Simulation summary

PBE+rVV10L run on WSeTe (R3m), sheet, 2 layers (remark: doubtful) finished: electron affinity = 3.22 eV
GGA-PBEsol run on ordered In0.5Al0.5N(11-20) surface (P3m1), film thickness 6.6 Å finished: electron affinity = 4.44 eV
PBE0+D3(BJ) run on wurtzite indium monoarsenide(10-10) surface (P63mc), film thickness 7.5 Å finished: electron affinity = 3.51 eV [experiment: InAs (phase not stated): electron affinity = 4.9 eV (vacuum-cleaved surface)]
HSE06@PBE run on zinc-blende Si0.5Ge0.5(110) surface, 11.7 Å thick hydrogen-passivated film finished: electron affinity = 3.20 eV
PBE+D3(BJ) run on InAlPAs (P3m1), (11-20) surface, 6.1 Å film finished: electron affinity = 4.36 eV
GGA-PBEsol run on AlVC2(11-20) surface (R3m), film thickness 9.8 Å finished: electron affinity = 3.86 eV
GGA-PBEsol run on hexagonal Na3Bi (P63/mmc), (0001) surface, 9.6 Å film finished: electron affinity = 2.74 eV
HSE06@PBE run on HInO2(100) surface (Pmn21), film thickness 8.2 Å finished: electron affinity = 4.36 eV
r²SCAN run on GeBi2Te4 (R-3m), sheet, 2 layers finished: electron affinity = 4.14 eV
SCAN run on Bi2Sb2S3Te3 (Cm), sheet, 2 layers finished: electron affinity = 4.79 eV
r²SCAN run on Hg2Zn3S4Se (R3m), (11-20) surface, 5.9 Å film finished: electron affinity = 4.09 eV
GGA-PBEsol run on tungsten(IV) sulfide (WS2), neutral sulfur-on-tungsten antisite defect (SW) in a sheet, cell size N_atoms = 36 finished: electron affinity = 4.84 eV
GGA-PBEsol run on lead monotelluride (PbTe) (P63/mmc), (010) face, film thickness 15.5 Å finished: electron affinity = 4.35 eV [experiment: PbTe (Fm-3m): electron affinity = 4.7 eV]
PBE0@PBE run on PbCdSSe (R3m), (11-20) surface, 10.6 Å film finished: electron affinity = 3.11 eV
PBE+D3(BJ) run on rutile germanium(IV) oxide(100) surface (P42/mnm), film thickness 6.6 Å finished: electron affinity = 6.59 eV
MS2 run on ordered SrCaSi0.5Ge0.5(100) surface (Pmn21), film thickness 9.8 Å finished: electron affinity = 2.52 eV
GGA-PBE run on GeSc2SeTe3(100) surface (Imm2), film thickness 5.8 Å finished: electron affinity = 4.07 eV
GGA-PBE run on wurtzite ZnS (P63mc), (10-10) surface, 10.0 Å film finished: electron affinity = 3.78 eV [experiment: ZnS (cubic, F-43m): electron affinity = 3.9 eV (298 K)]
r²SCAN run on ordered LiTa0.5Nb0.5O3(11-20) surface (R-3), film thickness 5.2 Å finished: electron affinity = 3.31 eV
HSE06@PBE run on MoSeTe (R3m), ultrathin sheet, 2 monolayers (remark: doubtful) finished: electron affinity = 4.29 eV
HSE06 run on WSSe, ultrathin sheet (remark: doubtful) finished: electron affinity = 3.27 eV
PBEsol+D3(BJ) run on ordered In0.6Al0.4P0.6As0.4(11-20) surface (R3m), film thickness 8.2 Å finished: electron affinity = 4.17 eV
GGA-PBE run on hexagonal cadmium monosulfide(11-20) surface, film thickness 4.2 Å finished: electron affinity = 3.83 eV [experiment: CdS (P63mc): electron affinity = 4.8 eV (single crystal, photoemission)]
LDA run on chromium oxide bromide (CrOBr) (Pmmn), ultrathin sheet, number of layers: 1 finished: electron affinity = 4.88 eV